First-principles data

DFT (PBE) run on B20 MnSi finished: volume = 11.5 Å³ per atom [experiment: volume 11.82 Å³/atom (diffraction)]
B3LYP run on langasite-type Ca3Ga3TaSi2O14 finished: volume = 12.7 Å³ per atom [experiment: volume 12.34 Å³/atom (293 K, diffraction)]
AM05 run on demicheleite-(Br) (BiSBr) (Pnma) (remark: it relaxed far from the starting structure) finished: volume = 30.8 Å³ per atom [experiment: volume 26.00 Å³/atom (diffraction)]
revTPSS run on CuN3 (I41/a) finished: volume = 12.5 Å³ per atom
r²SCAN+rVV10 run on monoclinic CsBi4Te6 (C2/m, monoclinic) finished: volume = 37.0 Å³ per atom [experiment: volume 36.49 Å³/atom (293 K, diffraction)]
revPBE+D3 run on hübnerite (MnWO4) (remark: D3 may have made this false) finished: volume = 11.4 Å³ per atom [experiment: volume 11.53 Å³/atom (diffraction)]
DFT-LDA run on TmNi2B2C (I4/mmm) finished: volume = 10.1 Å³ per atom
revPBE run on pyrochlore Y2Ti2O7 finished: volume = 12.1 Å³ per atom [experiment: volume 11.70 Å³/atom (293 K, diffraction)]
HSEsol run on La3CuGeSe7 (P63) finished: volume = 24.9 Å³ per atom [experiment: volume 25.46 Å³/atom (diffraction)]
DFT (PBEsol) run on orthorhombic CsVO3 (Pbcm, orthorhombic) finished: volume = 19.0 Å³ per atom [experiment: volume 19.11 Å³/atom (diffraction)]
r²SCAN+D3 run on Mn5Si3-type Zr5Si3 finished: volume = 19.0 Å³ per atom [experiment: volume 18.71 Å³/atom (diffraction)]
vdW-DF-cx run on monoclinic Ba2GaSe4 (P2_1/c, monoclinic) finished: volume = 29.7 Å³ per atom
PBE+D3 run on hexagonal Ti5Ge3 (P6_3/mcm, hexagonal) finished: volume = 15.6 Å³ per atom [experiment: volume 16.06 Å³/atom (diffraction)]
vdW-DF-cx run on α-W finished: volume = 15.7 Å³ per atom [experiment: volume 15.85 Å³/atom (diffraction)]
DFT-LDA run on Zn2Te3O8 (C2/c) finished: volume = 13.8 Å³ per atom [experiment: volume 14.82 Å³/atom (diffraction)]
r²SCANh run on orthorhombic Cs2AgVS4 (Fddd, orthorhombic) finished: volume = 31.7 Å³ per atom [experiment: volume 30.87 Å³/atom (diffraction)]